With r²SCAN, we obtain for Ga2AlB2N5 (Imm2, No. 44) a volume of 8.8 Å³ per atom.

With r²SCAN, we obtain for TiGaBr6 (R-3, No. 148) a volume of 26.9 Å³ per atom.

With r²SCAN, we obtain for ZrPdSi (P-62m, No. 189) a volume of 16.5 Å³ per atom.

With MACE-MPA-0 (machine-learned potential), we obtain for BaLaMn2S5 (P4/mmm, No. 123) (+1.5% (001) biaxial strain) a volume of 23.5 Å³ per atom.

Calculations on AgSnGe2Te4 (P2/m, No. 10) (+1.5% [010] uniaxial strain) with PBEsol yield a volume of 26.3 Å³ per atom.

With r²SCAN, we obtain for rock salt ScN (Fm-3m, No. 225) (+1% (001) biaxial strain) a volume of 11.6 Å³ per atom. In the lab, unstrained ScN (Fm-3m) shows a volume of 11.39 Å³/atom (diffraction).

Calculations on Li2CdSi (F-43m, No. 216) with r²SCAN yield a volume of 15.9 Å³ per atom.

With PBEsol, we obtain for Mn2N (Pnnm, No. 58) (-1% (001) biaxial strain) a volume of 9.2 Å³ per atom.

Calculations on C4H9PO4Te (Pc) with r²SCAN+rVV10 yield a volume of 11.7 Å³ per atom.

Calculations on Ca4ZnCu5Ga2 (Amm2) with r²SCAN yield a volume of 17.9 Å³ per atom.

With PET-MAD-S 1.6 (machine-learned potential), we obtain for Mg2LaTaO6 (R-3, No. 148) (+2% [11-20] uniaxial strain) a volume of 12.9 Å³ per atom.

With r²SCAN+D3(BJ), we obtain for MgV2O2F8 (C2/m, No. 12) a volume of 13.7 Å³ per atom.

With N12, we obtain for Sc4Ir2Tl (R-3m, No. 166) a volume of 19.6 Å³ per atom.

With PBEsol, we obtain for NiTiO3 (Pnma, No. 62) a volume of 9.6 Å³ per atom. When NiTiO3 (R-3) is measured, the volume is 10.11 Å³/atom (diffraction).

Calculations on ZrNbGaC (P-6m2, No. 187) with r²SCAN yield a volume of 15.6 Å³ per atom.

With PBEsol, we obtain for Pd3Sn7 (Im-3m, No. 229) a volume of 22.1 Å³ per atom.

Calculations on C8H8Br4 (P2_1/c, No. 14) with HSE06+D3 yield a volume of 13.9 Å³ per atom. Experiment gives it a volume of 13.40 Å³/atom (173 K, diffraction).

With r²SCAN, we obtain for Ca2GeF8 (C2/m, No. 12) a volume of 12.9 Å³ per atom.

Calculations on Ta2Ga3 (P-1, No. 2) with PBEsol (remark: doubtful: it relaxed to a cell whose proportions differ from the given one's by over 8%) yield a volume of 16.2 Å³ per atom.

Calculations on Co4Pt3Mn2 (C2/m, No. 12) with PBEsol yield a volume of 12.6 Å³ per atom.

With r²SCAN, we obtain for BaTlO3 (Pm-3m, No. 221) a volume of 15.8 Å³ per atom.

Calculations on CoPt6In (P4/mmm, No. 123) (+1% (001) biaxial strain) with r²SCAN (remark: not the ground state) yield a volume of 15.5 Å³ per atom.

With PET-OMAD-S (machine-learned potential), we obtain for Cd2Hg3S3Se2 (Imm2, No. 44) a volume of 26.4 Å³ per atom.

With PBEsol, we obtain for CuAsS2 (R3m) a volume of 19.9 Å³ per atom.

With Hartree-Fock, we obtain for PbO (Fm-3m, No. 225) a volume of 19.0 Å³ per atom. When PbO (P4/nmm) is measured, the volume is 19.84 Å³/atom (diffraction).

With r²SCAN, we obtain for Mn5Ni (Amm2) (+1% uniaxial strain along [010]) a volume of 10.4 Å³ per atom.

Calculations on MnSTe (F-43m, No. 216) with LAK yield a volume of 20.3 Å³ per atom.

Calculations on CoNi3Al4 (Pmmm, No. 47) with MACE-MPA-0 (machine-learned potential) yield a volume of 11.9 Å³ per atom.

With PET-MAD-S 1.6 (machine-learned potential), we obtain for A15 Ta3Au a volume of 17.7 Å³ per atom. In the lab, it shows a volume of 17.78 Å³/atom (diffraction).

Calculations on Fe6NiPtN2 (I4/mmm) with r²SCAN yield a volume of 11.1 Å³ per atom.

With HSE06+D3(BJ), we obtain for C2H2N2S2 (Pbca, No. 61) (P = 1.5 GPa) a volume of 12.8 Å³ per atom. As measured, C2H2N2S2 (Pbca) at ambient pressure has a volume of 14.53 Å³/atom (296 K, diffraction).

Calculations on ScNbN2 (P6_3/mmc, No. 194) with PET-OMAD-S (machine-learned potential) yield a volume of 10.6 Å³ per atom.